Computed values

Q: What does HSE06 give for the (010) face of Sc2Ni2Zn intermetallic (Immm, #71) (7.7 Å thick)?
A: The calculated band gap is 0.00 eV.

Task: estimate the HSE06 result for the (010) face of Pt1 Sb1 Se1 (Pmn2_1, #31) (10.3 Å thick).
Answer: calculated band gap 0.00 eV

Q: What does r²SCAN give for Cd1 Cu2 Ge1 S3 Se1 (Cm, #8)?
A: The calculated band gap is 0.62 eV.

Q: What does HSE12 give for the (10-10) face of ScPd4Ga2Al intermetallic (R-3m, #166) (5.1 Å thick)?
A: The calculated band gap is 0.00 eV.

Task: estimate the HSE06 result for the (100) surface of SrTiN2 (P4/nmm) (5.8 Å film).
Answer: calculated band gap 2.41 eV
In the lab, bulk SrTiN2 (P4/nmm) shows a band gap of 1.63 eV (polycrystal, optical absorption edge).

Task: estimate the r²SCAN+D3(BJ) result for O4 S3 Se1 Te4 (Cm, #8).
Answer: calculated band gap 1.70 eV

Task: estimate the LDA result for the (100) face of Al1 In2 P1 Sb2 (I-4m2, #119) (4.4 Å thick).
Answer: calculated band gap 0.84 eV

Task: estimate the SG4 result for a (100) film of Sc5SiSe4 (about 9 Å thick ({310} on the underlying cubic axes)).
Answer: calculated band gap 0.00 eV

Q: What does HISS give for the (110) face of CrRh intermetallic (P4/mmm, #123) (7.4 Å thick)?
A: The calculated band gap is 0.00 eV.

Q: What does HSE06 give for the (110) surface of NbMo8 (I4/mmm) (13.3 Å film)?
A: The calculated band gap is 0.00 eV.

Task: estimate the r²SCAN result for the (11-20) face of As1 B4 P2 Sb1 (R3m, #160) (8.4 Å thick).
Answer: calculated band gap 0.46 eV

Task: estimate the r²SCAN result for the (0001) face of MoPt3Pd3 intermetallic (P6_3/m, #176) (6.7 Å thick).
Answer: calculated band gap 0.00 eV

Q: What does HSE06 give for titanium tin nitride (Ti2SnN) (R3m, #160)?
A: The calculated band gap is 0.00 eV.

Q: What does HISS give for the (100) face of MnFe2Ni intermetallic (I4/mmm, #139) (3.5 Å thick)?
A: The calculated band gap is 0.00 eV.

Q: What does HISS give for yttrium telluride (Y2Te3) (Fddd, #70)?
A: The calculated band gap is 1.55 eV.

Q: What does OFR2 give for IrRh2Al3 intermetallic (P4/mmm, #123)?
A: The calculated band gap is 0.00 eV.

Q: What does HSE12s give for the (11-20) face of rubidium potassium arsenide (Rb2KAs) (P6_3/mmc, #194) (14.6 Å thick)?
A: The calculated band gap is 0.20 eV.

Task: estimate the HISS result for the (11-20) surface of Cd2Zn3S2Te3 (R3m) (6.3 Å film).
Answer: calculated band gap 2.84 eV

Task: estimate the vdW-DF3-opt2 result for niobium phosphide (NbP2) (C2/m, #12).
Answer: calculated band gap 0.00 eV

Q: What does WC give for B1 C1 Ga2 V4 (Pm, #6)?
A: The calculated band gap is 0.00 eV.

Task: estimate the WC result for the (100) face of LiSrBi intermetallic (Pnma, #62) (12.1 Å thick) (remark: doubtful: the cells may differ in a second way, such as a distortion that only some of them made, so their differences needn't come from the stated change).
Answer: calculated band gap 0.48 eV

Q: What does rVV10 give for the (010) face of Ca1 F1 H1 O1 (Pmn2_1, #31) (11.1 Å thick)?
A: The calculated band gap is 4.68 eV.

Q: What does HSE06 give for a (110) film of LaCN2F (about 13 Å thick (on the ordered crystal's own axes), with H for the outermost F)?
A: The calculated band gap is 3.97 eV.

Task: estimate the HSE12s+SOC result for a film, in (110) orientation, of Ru4RhAl5 intermetallic (film thickness ~9 Å, {310}-oriented with respect to the parent cubic axes, Pt in place of the outermost Al).
Answer: calculated band gap 0.00 eV

Task: estimate the HISS result for the (001) face of LaAgZn2 intermetallic (Pnma, #62) (15.3 Å thick).
Answer: calculated band gap 0.00 eV

Q: What does HSE06 give for the (0001) face of Mg8Ag6Sn intermetallic (R-3, #148) (11.2 Å thick)?
A: The calculated band gap is 0.00 eV.

Task: estimate the HSE06 result for the (010) face of potassium sodium palladium sulfide (KNaPdS2) (Cmc2_1, #36) (11.0 Å thick).
Answer: calculated band gap 1.28 eV

Task: estimate the sX-LDA result for Mg2 Pb4 S5 Sn2 Te3 (P1, #1).
Answer: calculated band gap 0.85 eV

Task: estimate the PBEsol+DMFT result for the (001) surface of lacunar spinel V4GeSe8 (F-43m) (10.0 Å film).
Answer: calculated band gap 0.00 eV

Q: What does LDA give for the (010) surface of RbBeCl3 (Cmc21) (6.9 Å film)?
A: The calculated band gap is 4.80 eV.

Task: estimate the HISS result for the (100) face of LaPdAgSn2 intermetallic (P4/nmm, #129) (6.8 Å thick).
Answer: calculated band gap 0.00 eV

Q: What does HSE06 give for the (110) face of manganese gallium boride (MnGaB) (Cmmm, #65) (5.5 Å thick)?
A: The calculated band gap is 0.00 eV.